Simulation summary

| crystal | symmetry | theory | result | expt. |
|---|---|---|---|---|
| NaNbS2 | P-6m2 | DFT-LDA | calculated direct gap E_g,dir 1.590 eV | - |
| NbRu | Cmmm | TM | cell volume per atom 15.7 Å^3/atom | NbRu (P4/mmm): volume = 15.21 Å³/atom (diffraction) |